r2SCAN meta-GGA run on Na3Cr3SnSe8 (R-3m) finished: volume = 23 Å³ per atom
r2SCAN meta-GGA run on orthorhombic Ta5Ru6Zn (Cmmm, orthorhombic) finished: volume = 15 Å³ per atom
r²SCAN+rVV10 run on trigonal Y2SbBr2 (P-3m1, trigonal) finished: volume = 30 Å³ per atom
r²SCAN+rVV10 run on monoclinic CdCl2·2H2O (C2/m, monoclinic) finished: volume = 14 Å³ per atom
r2SCAN meta-GGA run on tetragonal KNa2O(OH) (I4mm, tetragonal) finished: volume = 13 Å³ per atom
r²SCAN+U run on rhombohedral Bi25FeO39 (R3, rhombohedral) finished: volume = 17 Å³ per atom
r²SCAN+rVV10 run on rhombohedral Na4BaBi2 (R-3m, rhombohedral) finished: volume = 33 Å³ per atom
r2SCAN meta-GGA run on orthorhombic Sr2ZnRuO5 (Cmc21, orthorhombic) finished: volume = 13 Å³ per atom
r2SCAN meta-GGA run on rhombohedral Ti2SnC (R-3m, rhombohedral) finished: volume = 15 Å³ per atom
r²SCAN+U run on rhombohedral Ba3CoScO6 (R-3c, rhombohedral) finished: volume = 15 Å³ per atom
r2SCAN meta-GGA run on orthorhombic Zr6Co2Sn (Immm, orthorhombic) finished: volume = 20 Å³ per atom
r2SCAN meta-GGA run on monoclinic RbCoZrS3 (P21/m, monoclinic) finished: volume = 24 Å³ per atom
r2SCAN meta-GGA run on orthorhombic Mn(N2H4)(SO4) (Pccn, orthorhombic) finished: volume = 9 Å³ per atom [expt.: volume = 9.55 Å³/atom (293 K, diffraction)]
r2SCAN meta-GGA run on orthorhombic Ca2PdGe3 (Fmmm, orthorhombic) finished: volume = 22 Å³ per atom [expt.: Ca2PdGe3 (P6/mmm): volume = 21.82 Å³/atom (diffraction)]
r2SCAN meta-GGA run on Li2MgPd4Al (R-3m) finished: volume = 14 Å³ per atom
r2SCAN meta-GGA run on trigonal U2PN2 (P-3m1, trigonal) finished: volume = 17 Å³ per atom
r²SCAN+U+rVV10 run on CsMn4Cl9 (I41/a) finished: volume = 25 Å³ per atom
r²SCAN+rVV10 run on monoclinic Si2NCl5 (P21/c, monoclinic) finished: volume = 26 Å³ per atom [expt.: volume = 27.38 Å³/atom (diffraction)]
r2SCAN meta-GGA run on cubic HfZrCoNi (F-43m, cubic) finished: volume = 16 Å³ per atom
r2SCAN meta-GGA run on orthorhombic CrSb2 (Pnnm, orthorhombic) finished: volume = 23 Å³ per atom [expt.: volume = 22.59 Å³/atom (diffraction)]
r2SCAN meta-GGA run on tetragonal ZrP2 (I4/mcm, tetragonal) finished: volume = 18 Å³ per atom [expt.: ZrP2 (Pnma): volume = 16.69 Å³/atom (diffraction)]
r2SCAN meta-GGA run on Sr2MgPt (Cmcm) finished: volume = 31 Å³ per atom
r²SCAN+rVV10 run on La6SiP2Se3 (C2/m) finished: volume = 28 Å³ per atom
r²SCAN+rVV10 run on cubic AgCdSb (F-43m, cubic) finished: volume = 24 Å³ per atom
r²SCAN+rVV10 run on orthorhombic RbPSe6 (Pca21, orthorhombic) finished: volume = 29 Å³ per atom [expt.: volume = 28.92 Å³/atom (293 K, diffraction)]
r2SCAN meta-GGA run on RhSe2 (Pnnm) finished: volume = 19 Å³ per atom [expt.: RhSe2 (Pa-3): volume = 17.84 Å³/atom (diffraction)]
r²SCAN+rVV10 run on trigonal Bi3TeBr7 (P3m1, trigonal) finished: volume = 35 Å³ per atom
r2SCAN meta-GGA run on cubic Ba2Rh3O9 (I23, cubic) finished: volume = 15 Å³ per atom
r2SCAN meta-GGA run on Ba3Au2In (P4/mmm) finished: volume = 34 Å³ per atom
r2SCAN meta-GGA run on monoclinic MgAg2Zn2 (C2/m, monoclinic) finished: volume = 16 Å³ per atom
r²SCAN+U run on trigonal NaNiFeF6 (P-31c, trigonal) finished: volume = 13 Å³ per atom
r2SCAN meta-GGA run on orthorhombic Bi7O6F9 (Aem2, orthorhombic) finished: volume = 16 Å³ per atom